With WC, we obtain for Ba6Se3TeS2 (C2/m) (remark: doubtful: it includes the strain energy of another functional's geometry) an energy relative to the composition-weighted average of Ba2SeTe and Ba2SeS in their P4/mmm forms of 0.053 meV/atom. Calculations on Rb2CuAuC4 (Pmmm) (at 1.5 gigapascals) with HSE06 hybrid DFT yield a theoretical lowest direct band-gap energy E_dir of 2.887 eV. With HSE06 hybrid DFT, we obtain for BiGeTe2 (R-3m) a theoretical E_gap of 0.00 eV. As measured, SiO2 (P42/mnm) has a highest zone-centre phonon of 966.2 cm⁻¹ (Raman). Calculations on orthorhombic tridymite (SiO2) (C2221) with r2SCAN meta-GGA (remark: without LO-TO splitting) yield a highest Γ-point phonon frequency of 1259 cm^-1.